DFT results

DFT (PBE) gives Hf2ZrTiSi4 (space group Pm) (+1.5% shear strain between [010] and [001]) a density of states N(E) averaged over approximately E_F ± 0.2 eV of 0.254 states/eV per atom.
DFT (PBEsol) predicts that a 2D sheet of VS2 (under an in-plane biaxial strain of +1.2%) has a work function Φ of 5.52 eV.
DFT-LDA gives IrAs (space group P63/mmc, no. 194) a density of states N(E) averaged over approximately E_F ± 0.2 eV of 0.550 states/eV per atom and a ⟨v_F⟩ of 6.799 10⁵ m/s.
PET-OMAD-S (machine-learned potential) predicts that ScInN2 (space group C2/m) (remark: without LO-TO splitting) has a highest optical phonon frequency at Γ of 593 cm-1.
DFT-LDA gives Y2GeSiO7 (space group Cm, no. 8) (under uniaxial strain of +1.5% in the [001] direction) (remark: doubtful) a direction-averaged hole mass m_h (harmonic mean) of 3.015 m0.
rVV10 gives GeBiSbTe4 (space group R3m, no. 160) (+1.6% equibiaxial strain in (0001)) a lattice strain perpendicular to the (0001) planes of -1.710 %.
DFT (PBEsol) gives GaAlP2 (space group P3m1, no. 156) (under 0.5 GPa) a softest optical mode frequency at q = 0 (negative if unstable) of 85.87 cm-1 and an average high-frequency dielectric constant of 9.446.
DFT (PBEsol) gives Heusler CrFe2Al a total magnetic moment per atom of 0.24 μB/atom. Experiment gives it a saturation moment per atom of 0.3952 μB (2 K, SQUID).
GW (G₀W₀@PBE) gives rhombohedral BaTiO3 a calculated lowest direct bandgap of 4.215 eV. In the lab, BaTiO3 (tetragonal, P4mm) shows a smallest direct gap of 3.13 eV (single crystal, 298 K, from k^2 extrapolation, optical absorption edge).
DFT (PBE) predicts that Ba3Ti2SnO9 (space group Cmmm, no. 65) (-1% equibiaxial strain in (001)) has a lattice parameter a of 5.703 angstrom, a b-axis length of 17.11 angstrom, a lattice constant c of 4.118 angstrom, a D_calc of 6.368 g/cm^3, an average nearest-neighbor distance ⟨d_NN⟩ of 2.163 angstrom and a shortest Ti–X distance (X in the first shell) of 1.967 angstrom.
rev-vdW-DF2 gives Sr2TiSnO6 (space group P4/m, no. 83) (-1.5% equibiaxial strain in (110)) an electron effective mass of 0.44 m0.
rVV10 predicts that a 2D sheet of GeSb2Se2Te2 (uniaxially strained in-plane by -2%, normal to a shortest lattice vector) (remark: doubtful) has a valence band maximum below the vacuum level of 4.50 eV.
optB88-vdW predicts that LaTaO4 (space group I-4m2, no. 119) (+1% strain along [110], no Poisson relaxation) has a strain energy E_s of 1.079 meV/atom and a σ_uniaxial (tensile > 0) of 2.046 GPa.
PET-OMAD-S (machine-learned potential) predicts that Na4CdTl3 (space group P-4m2, no. 115) (-1% equibiaxial strain in (100)) has a strain energy E_s of 0.791 meV/atom and an average in-plane stress (tensile positive) of -0.519 GPa.
DFT (PBEsol) gives hcp Ru (space group P63/mmc, no. 194) a volume of 13.3 Å³/atom. As measured, Ru (P63/mmc) has a volume of 13.57 Å³/atom (diffraction).
DFT (PBE) gives rock salt HgTe (space group Fm-3m, no. 225) (NaCl-type starting structure) a polycrystalline longitudinal elastic wave velocity v_l of 2.743 km/s, a transverse sound velocity v_t of the polycrystalline aggregate of 1.370 km/s and a Debye temperature from elastic wave velocities of 148.3 K. As measured, HgTe (F-43m) has a longitudinal speed of sound of 2.76 km/s (298 K) and a Debye temperature of 147.5 K.
PET-OMat-S (machine-learned potential) gives MoN (space group F-43m, no. 216) a ΔE relative to the WC-type structure of 245.1 meV/atom.
PET-OMat-S (machine-learned potential) gives Th2Sn3Bi3 (space group R-3m, no. 166) a volume of 29.1 Å³/atom.
WC gives TiCoCu2 (space group Pmmm) a total magnetic moment per atom of 0.09 μB/atom.
DFT-LDA gives ScGaAlN3 (space group I4mm, no. 107) (ε_biax = -3% in the (001) plane, all other strains zero) a direction-averaged hole mass m_h (harmonic mean) of 0.254 m0, a strain energy E_s of 31.43 meV/atom and an average in-plane stress (tensile positive) of -19.21 GPa.
PET-OMat-S (machine-learned potential) gives Li2MnV3O8 (space group R3m, no. 160) (remark: without LO-TO splitting) a highest optical phonon frequency at Γ of 629 cm-1.
LDA+U gives GeSiN2O (space group P21, no. 4) a volume of 12.6 Å³/atom.
r2SCAN meta-GGA predicts that PbFePO5 (space group C2/m, no. 12) has a total magnetic moment per atom of 0.00 μB/atom.
rev-vdW-DF2 predicts that GeSiCSn (space group R3m, no. 160) has a volume of 17.7 Å³/atom.